At the rev-vdW-DF2 level, Sb2CoAlO6 [Pmm2] shows a largest on-site spin moment of 2.779 μ_B.
At the PBE0 level, ScBi2FeO6 [R3] ((0001) in-plane biaxial strain of +2%) shows a largest on-site spin moment of 4.199 μ_B.
At the HSEsol level, CuZnO2 [R-3m] (at 12 gigapascals) shows a largest on-site spin moment of 0.629 μ_B.
At the PBE+U level, InFeO3 [R3c] (alternating spin-up and spin-down (0001) planes) shows a largest on-site spin moment of 4.078 μ_B.
At the LAK level, HfVO4 [P2_12_12] shows a largest on-site spin moment of 1.068 μ_B.
At the DFT-PBEsol level, Mn4Co4CN [P4/mmm] shows a largest on-site spin moment of 2.190 μ_B.
According to DFT (LDA), ferric oxychloride [P2/c] (+1% axial strain along [100] at fixed cross-section) has a largest on-site spin moment of 3.782 μ_B.
According to DFT-PBE, a 2D sheet of Ge2MoCrTe6 (uniaxially strained in-plane by +2%, normal to a shortest lattice vector, remaining dimensions unchanged) has a largest on-site spin moment of 2.940 μ_B, a strain energy per atom of 2.483 meV per atom and a 2D uniaxial stress σ (positive in tension) of 1.030 N/m.
According to DFT (LDA), lanthanum vanadite [Pm-3m] (same cell size and shape as NdVO3) (remark: doubtful) has a largest on-site spin moment of 0.000 μ_B. Experiment gives unstrained LaVO3 (phase not stated) an ordered moment of 1.3 μB (for V, C-type antiferromagnetic phase, approximate).
According to rev-vdW-DF2, CrMnP2S6 [C2] (+1.5% (001) biaxial strain, out-of-plane dimension fixed) has a largest on-site spin moment of 3.968 μ_B, a strain energy per atom of 3.825 meV per atom and a mean in-plane stress σ∥ (positive = tensile) of 2.284 GPa.
According to DFT (r2SCAN), Ca2NiSi2O7 [P-421m] has a largest on-site spin moment of 1.640 μ_B.
At the hybrid DFT (HSE06) level, manganese disulfide [Pa-3] shows a largest on-site spin moment of 1.128 μ_B. Measurements on MnS2 (pyrite, Pa-3) find an ordered moment of 5 μB (for Mn).
At the vdW-DF-C09 level, nickel dibromide [R-3m] ((0001) in-plane biaxial strain of +1.6%) shows a largest on-site spin moment of 1.361 μ_B, a strain energy per atom of 3.825 meV per atom and a mean in-plane stress σ∥ (positive = tensile) of 1.647 GPa. Experimentally, unstrained NiBr2 (R-3m) has an ordered moment of 2 μB (for Ni).
According to PBE+U, Rb2Li3CoO4 [Ibam] has a largest on-site spin moment of 2.930 μ_B.
At the DFT (LDA) level, SrBiFeMnO6 [R3] shows a largest on-site spin moment of 3.764 μ_B.
According to DFT-PBE, CoSi3P3 [P2_1] has a largest on-site spin moment of 0.000 μ_B.
At the DFT (r2SCAN) level, Gd2SeO [R-3m] shows a largest on-site spin moment of 6.839 μ_B.
According to r2SCAN+rVV10, H2NiO2 [P-3m1] ((0001) in-plane biaxial strain of +1.5%) has a largest on-site spin moment of 1.690 μ_B, a strain energy per atom of 2.301 meV per atom and a mean in-plane stress σ∥ (positive = tensile) of 3.600 GPa. Experiment gives unstrained H2NiO2 (beta, brucite type, P-3m1) an ordered moment of 2 μB (powder, for Ni, neutron diffraction).
At the DFT (r2SCAN) level, Fe2NiO3 [C2/m] shows a largest on-site spin moment of 3.570 μ_B.
According to PBE+U, NaCuVO4 [P4_322] has a largest on-site spin moment of 0.560 μ_B.
At the AM05 level, AgCo7O8 [R-3m] shows a largest on-site spin moment of 2.369 μ_B.
At the DFT (r2SCAN) level, NiNbO3 [P1] shows a largest on-site spin moment of 1.520 μ_B.
According to DFT (r2SCAN), a 2D sheet of chromium(III) bromide has a largest on-site spin moment of 3.050 μ_B.
At the DFT (r2SCAN) level, Au10NiPb3O12 [C2] shows a largest on-site spin moment of 1.640 μ_B.
At the PBE+U level, Ca4Fe6O13 [Fmm2] shows a largest on-site spin moment of 4.210 μ_B.
At the HSEsol level, VSnPtSe6 [P3m1] shows a largest on-site spin moment of 1.889 μ_B.
According to DFT-PBE, NaAgCr2F8 [Immm] has a largest on-site spin moment of 2.768 μ_B.
At the HSEsol level, a 2D sheet of FeBiSbTe4 shows a largest on-site spin moment of 3.457 μ_B.
At the PBE+U level, Sr5Co2CrO10 [Cm] shows a largest on-site spin moment of 2.900 μ_B.
According to revPBE, MgMnSe2 [Cm] has a largest on-site spin moment of 4.305 μ_B.
According to WC, EuSrAsI [R3m] has a largest on-site spin moment of 6.790 μ_B.
At the DFT (r2SCAN) level, YHo3N4 [Pm-3m] shows a largest on-site spin moment of 3.941 μ_B.